Calculated properties

DD-r2SCANH with spin-orbit coupling gives BaSiN2 in Cmce a theoretical E_gap of 4.81 eV. In the lab, it shows an optical gap of 4.1 eV (roughly, at an unstated temperature). DFT (r2SCAN) gives Mg6AsP3 in Ia-3 a theoretical E_gap of 2.01 eV. hybrid DFT (HSE06) predicts that Be4S5 in C2/c has a theoretical E_gap of 2.71 eV. r2SCANh predicts that CoBO3 in R-3c has a theoretical E_gap of 2.60 eV. DFT (r2SCAN) predicts that CaPtO3 in R-3 has a theoretical E_gap of 2.09 eV. DFT (r2SCAN) gives Ni8CuF24 in Pmmm a theoretical E_gap of 0.00 eV. hybrid DFT (HSE06) gives DyBO3 in C2/c (remark: 4f levels left out) a theoretical E_gap of 7.25 eV. hybrid DFT (HSE06) predicts that Mg3Si(BO3)2(CO3)2 in R-3 has a theoretical E_gap of 6.80 eV. hybrid DFT (HSE06) predicts that CrMg7S8 in I4/mmm has a theoretical E_gap of 1.79 eV. HSE06+D3 gives CH3BO2N2 in P21 a theoretical E_gap of 5.85 eV. DD-r2SCANH with spin-orbit coupling predicts that ZnMgBaSb2 in P3m1 has a theoretical E_gap of 0.73 eV. r2SCAN+rVV10 predicts that AlLiSiS4 in I-4 has a theoretical E_gap of 3.55 eV. an optimally tuned hybrid with spin-orbit coupling predicts that NH4In4IBr4 in P-4 has a theoretical E_gap of 2.54 eV. hybrid DFT (HSE06) predicts that HfEr2SeS4 in Pnma (remark: 4f levels left out) has a theoretical E_gap of 1.84 eV. DFT (r2SCAN) gives Cu2Y7P3S5 in P3m1 a theoretical E_gap of 0.00 eV. DFT (r2SCAN) predicts that InAgSr2As2H2 in P-4m2 has a theoretical E_gap of 0.62 eV.